| formula | symmetry | system | method | remark | result | expt. |
|---|---|---|---|---|---|---|
| topaz-OH (Al$_2$SiO$_4$(OH)$_2$) | Pnma | - | rev-vdW-DF2 | - | lattice constant a 9.015 Å; lattice constant b 8.575 Å; lattice constant c 4.687 Å | - |
| Al$_2$Mo$_3$O$_{12}$ | P2$_1$/c | - | r2SCAN+D3 | D3 may have made this false; of the electrons alone, at long wavelengths | refractive index 1.77; birefringence 0.0213 | - |
| NbFeSb | F-43m | - | HSE06+D3 | - | Debye temperature 442 K | Debye temperature = 375 K (polycrystal, calorimetric, C/T vs T² fit below 11 K) |
| Tl$_4$PbTe$_3$ | I4/mcm | - | rev-vdW-DF2 | - | lattice constant a 8.898 Å; lattice constant c 13.236 Å | a = 8.856 Å (tetragonal) |
| K2AgVS4 | Fddd | - | HSEsol | - | calculated least direct gap 2.43 eV | - |
| diamond-cubic Ge | Fd-3m | - | r2SCAN0 | the same as without the splitting, since it has no polar mode | highest phonon at Γ with LO-TO splitting 312 cm⁻¹ | zone-centre LO phonon = 303 cm⁻¹ (298 K) |
| skutterudite CeRu₄P₁₂ | - | - | PBE0 | - | lattice constant a 8.018 Å | a = 8.038 Å (filled skutterudite) |
| δ-Er2S3 | P21/m | on the r2SCAN structure | LC-ωPBE | 4f levels left out | calculated band gap 7.10 eV | band gap = 2.58 eV (monoclinic, single crystal) |
| beta-Ti$_3$Au | - | - | vdW-DF-cx | - | formation energy -0.40 eV per atom | - |
| GdMnO$_3$ | Pnma | - | DFT (PBE) | in its own antiferromagnetic order | net magnetic moment 0.00 μB per atom | - |
| α-P$_4$S$_3$ | Pnma | - | rev-vdW-DF2 | - | formation energy -0.13 eV per atom | formation enthalpy = -53.5 kcal/mol, or -0.331 eV/atom (298 K) |
| B19 TiPd | Pmma | - | DFT (PBEsol) | - | spin moment of Ti 0.00 μB | - |
| L12 ThRh$_3$ | - | - | vdW-DF-cx | - | net magnetic moment 0.00 μB per atom | - |
| Mg48Si34O85(OH)62 | Pm | - | HSE06+D3 | - | formation energy -2.41 eV per atom | formation enthalpy = -70905 kJ/mol, or -2.5254 eV/atom (antigorite, 298 K, natural sample B, slight iron content, drop solution calorimetry) |
| delafossite CuInO$_2$ | R$\bar{3}$m | - | hybrid DFT (HSE06) | - | calculated band gap 1.71 eV | - |
| celestine (SrSO$_4$) | - | - | rev-vdW-DF2 | - | lattice constant a 8.367 Å; lattice constant b 5.357 Å; lattice constant c 6.888 Å | a = 8.371, b = 5.355, c = 6.87 Å (diffraction, on the paper's own axes) |